the learned potential PET-MAD, at its own relaxed structure and not DFT's predicts that Ge₃Mo₂N₃ in P-3m1, trigonal has a MLIP-relaxed volume of 12.98 Å³ per atom, a formation energy ΔE_f with structures relaxed and evaluated by a machine-learned interatomic potential of -0.196 eV atom⁻¹ and a MLIP energy above competing phases (MLIP-relaxed structures) of 135 meV atom⁻¹.

the learned potential PET-OMATPES, at its own relaxed structure and not DFT's predicts that TaVGe in Pnma has a MLIP-relaxed volume of 15.17 Å³ per atom, a formation energy ΔE_f with structures relaxed and evaluated by a machine-learned interatomic potential of -0.470 eV atom⁻¹ and a MLIP energy above competing phases (MLIP-relaxed structures) of -40 meV atom⁻¹.

the learned potential PET-MAD, at its own relaxed structure and not DFT's predicts that Ti₅As₃ in P4/mmm, tetragonal has a MLIP-relaxed volume of 16.50 Å³ per atom, a formation energy ΔE_f with structures relaxed and evaluated by a machine-learned interatomic potential of -0.928 eV atom⁻¹ and a MLIP energy above competing phases (MLIP-relaxed structures) of 109 meV atom⁻¹.

the learned potential PET-MAD, at its own relaxed structure and not DFT's predicts that MoTa₂N₄ in Pmma, orthorhombic has a MLIP-relaxed volume of 11.04 Å³ per atom, a formation energy ΔE_f with structures relaxed and evaluated by a machine-learned interatomic potential of -0.992 eV atom⁻¹ and a MLIP energy above competing phases (MLIP-relaxed structures) of 75 meV atom⁻¹.

the learned potential PET-MAD, at its own relaxed structure and not DFT's predicts that SnBa₂GeO₆ in Pnma, orthorhombic has a MLIP-relaxed volume of 16.08 Å³ per atom, a formation energy ΔE_f with structures relaxed and evaluated by a machine-learned interatomic potential of -2.457 eV atom⁻¹ and a MLIP energy above competing phases (MLIP-relaxed structures) of 40 meV atom⁻¹.

the learned potential PET-MAD, at its own relaxed structure and not DFT's predicts that tricopper silicide (Cu₃Si) in Cmcm, orthorhombic has a MLIP-relaxed volume of 11.79 Å³ per atom, a formation energy ΔE_f with structures relaxed and evaluated by a machine-learned interatomic potential of -0.047 eV atom⁻¹ and a MLIP energy above competing phases (MLIP-relaxed structures) of 31 meV atom⁻¹. Experiment gives Cu3Si (phase not stated) a formation enthalpy of -13.6 kJ/mol.

the learned potential PET-MAD, at its own relaxed structure and not DFT's gives MoLaSr in I4/mmm, tetragonal a MLIP-relaxed volume of 35.93 Å³ per atom, a formation energy ΔE_f with structures relaxed and evaluated by a machine-learned interatomic potential of 0.065 eV atom⁻¹ and a MLIP energy above competing phases (MLIP-relaxed structures) of 65 meV atom⁻¹.

the learned potential PET-MAD, at its own relaxed structure and not DFT's gives SnZn₂Ti in P4/mmm, tetragonal a MLIP-relaxed volume of 16.72 Å³ per atom, a formation energy ΔE_f with structures relaxed and evaluated by a machine-learned interatomic potential of -0.220 eV atom⁻¹ and a MLIP energy above competing phases (MLIP-relaxed structures) of 23 meV atom⁻¹.

the learned potential PET-MAD, at its own relaxed structure and not DFT's gives SrAl3Ge2 in C2/m a MLIP-relaxed volume of 22.18 Å³ per atom, a formation energy ΔE_f with structures relaxed and evaluated by a machine-learned interatomic potential of -0.369 eV atom⁻¹ and a MLIP energy above competing phases (MLIP-relaxed structures) of 50 meV atom⁻¹.

the learned potential PET-MAD, at its own relaxed structure and not DFT's gives Cu₃BaSbO₅ in P-1, triclinic a MLIP-relaxed volume of 13.84 Å³ per atom, a formation energy ΔE_f with structures relaxed and evaluated by a machine-learned interatomic potential of -1.346 eV atom⁻¹ and a MLIP energy above competing phases (MLIP-relaxed structures) of 120 meV atom⁻¹.

the learned potential PET-MAD, at its own relaxed structure and not DFT's gives MgYLaO₄ in C2/m, monoclinic a MLIP-relaxed volume of 14.82 Å³ per atom, a formation energy ΔE_f with structures relaxed and evaluated by a machine-learned interatomic potential of -3.397 eV atom⁻¹ and a MLIP energy above competing phases (MLIP-relaxed structures) of 164 meV atom⁻¹.

the learned potential PET-MAD, at its own relaxed structure and not DFT's predicts that Hf₃Ge₄As₆ in P2₁/m, monoclinic has a MLIP-relaxed volume of 19.96 Å³ per atom, a formation energy ΔE_f with structures relaxed and evaluated by a machine-learned interatomic potential of -0.423 eV atom⁻¹ and a MLIP energy above competing phases (MLIP-relaxed structures) of 142 meV atom⁻¹.

the learned potential PET-MAD, at its own relaxed structure and not DFT's gives Sr3Y2Se8 in P-1 a MLIP-relaxed volume of 33.20 Å³ per atom, a formation energy ΔE_f with structures relaxed and evaluated by a machine-learned interatomic potential of -1.863 eV atom⁻¹ and a MLIP energy above competing phases (MLIP-relaxed structures) of 107 meV atom⁻¹.

the learned potential PET-MAD, at its own relaxed structure and not DFT's gives BeSr₂Ba₂O₅ in C222₁, orthorhombic a MLIP-relaxed volume of 17.29 Å³ per atom, a formation energy ΔE_f with structures relaxed and evaluated by a machine-learned interatomic potential of -2.865 eV atom⁻¹ and a MLIP energy above competing phases (MLIP-relaxed structures) of 79 meV atom⁻¹.

the learned potential PET-MAD, at its own relaxed structure and not DFT's predicts that lanthanum indate (LaInO₃) in R-3c, rhombohedral has a MLIP-relaxed volume of 14.01 Å³ per atom, a formation energy ΔE_f with structures relaxed and evaluated by a machine-learned interatomic potential of -2.755 eV atom⁻¹ and a MLIP energy above competing phases (MLIP-relaxed structures) of 44 meV atom⁻¹. Experiment gives LaInO3 (Pnma) a volume of 13.97 Å³/atom (295 K, diffraction).

the learned potential PET-MAD, at its own relaxed structure and not DFT's gives Ag2ZrS3 in P-1 a MLIP-relaxed volume of 21.02 Å³ per atom, a formation energy ΔE_f with structures relaxed and evaluated by a machine-learned interatomic potential of -0.941 eV atom⁻¹ and a MLIP energy above competing phases (MLIP-relaxed structures) of 16 meV atom⁻¹.

the learned potential PET-MAD, at its own relaxed structure and not DFT's gives Ag₅La in P6/mmm, hexagonal a MLIP-relaxed volume of 21.04 Å³ per atom, a formation energy ΔE_f with structures relaxed and evaluated by a machine-learned interatomic potential of -0.165 eV atom⁻¹ and a MLIP energy above competing phases (MLIP-relaxed structures) of 25 meV atom⁻¹.

the learned potential PET-OMATPES, at its own relaxed structure and not DFT's gives V2WO7 in P21 a MLIP-relaxed volume of 10.69 Å³ per atom, a formation energy ΔE_f with structures relaxed and evaluated by a machine-learned interatomic potential of -2.431 eV atom⁻¹ and a MLIP energy above competing phases (MLIP-relaxed structures) of 20 meV atom⁻¹.

the learned potential PET-MAD, at its own relaxed structure and not DFT's gives Sc₂MgO₄ in Fd-3m, cubic a MLIP-relaxed volume of 11.94 Å³ per atom, a formation energy ΔE_f with structures relaxed and evaluated by a machine-learned interatomic potential of -3.582 eV atom⁻¹ and a MLIP energy above competing phases (MLIP-relaxed structures) of 41 meV atom⁻¹.

the learned potential PET-MAD, at its own relaxed structure and not DFT's predicts that Ru₂ZrO₆ in C2/m, monoclinic has a MLIP-relaxed volume of 11.80 Å³ per atom, a formation energy ΔE_f with structures relaxed and evaluated by a machine-learned interatomic potential of -1.770 eV atom⁻¹ and a MLIP energy above competing phases (MLIP-relaxed structures) of 270 meV atom⁻¹.

the learned potential PET-MAD, at its own relaxed structure and not DFT's predicts that MoAs2 in Cmc21 has a MLIP-relaxed volume of 17.35 Å³ per atom, a formation energy ΔE_f with structures relaxed and evaluated by a machine-learned interatomic potential of -0.260 eV atom⁻¹ and a MLIP energy above competing phases (MLIP-relaxed structures) of 38 meV atom⁻¹. In experiments on MoAs2 (C2), the volume is 16.77 Å³/atom (diffraction).

the learned potential PET-MAD, at its own relaxed structure and not DFT's predicts that Ca4Al4C7 in P2/m has a MLIP-relaxed volume of 14.03 Å³ per atom, a formation energy ΔE_f with structures relaxed and evaluated by a machine-learned interatomic potential of -0.254 eV atom⁻¹ and a MLIP energy above competing phases (MLIP-relaxed structures) of 62 meV atom⁻¹.

the learned potential PET-MAD, at its own relaxed structure and not DFT's predicts that Rh₃La₂C₂ in P1, triclinic has a MLIP-relaxed volume of 16.92 Å³ per atom, a formation energy ΔE_f with structures relaxed and evaluated by a machine-learned interatomic potential of -0.439 eV atom⁻¹ and a MLIP energy above competing phases (MLIP-relaxed structures) of 132 meV atom⁻¹.

the learned potential PET-MAD, at its own relaxed structure and not DFT's gives Rh₃Si₄ in Pnma, orthorhombic a MLIP-relaxed volume of 14.22 Å³ per atom, a formation energy ΔE_f with structures relaxed and evaluated by a machine-learned interatomic potential of -0.741 eV atom⁻¹ and a MLIP energy above competing phases (MLIP-relaxed structures) of -7 meV atom⁻¹.